{"compound": "Ni8CuAu3", "space_group": "P-6m2", "system": "under 1.5 GPa pressure", "method": "r2SCAN meta-GGA", "DOS near EF (about ±0.4 eV) [states/eV per atom]": 1.161, "DOS spin polarization near EF [%]": -68.72, "maximum local spin moment [Bohr magnetons]": 0.699}
{"compound": "MnRu2Co3", "space_group": "C2/m", "method": "r2SCAN meta-GGA", "remark": "doubtful", "volume [A^3/atom]": 12.6}
{"compound": "Ni4Cu3Zn", "space_group": "I4/mmm", "method": "MACE-MPA-0 (machine-learned potential)", "G_VRH [GPa]": 37.21, "aggregate Young's modulus Y (VRH) [GPa]": 103.3, "C11 [GPa]": 277.7, "C12 [GPa]": 34.49, "C13 [GPa]": 148.8, "C33 [GPa]": 163.4}
{"compound": "massicot (PbO)", "system": "uniaxially strained by +0.8% along [001]", "method": "HSE06+D3", "volume [A^3/atom]": 20.1, "experimental value": "unstrained PbO (Pbcm): volume 19.08 Å³/atom (diffraction)"}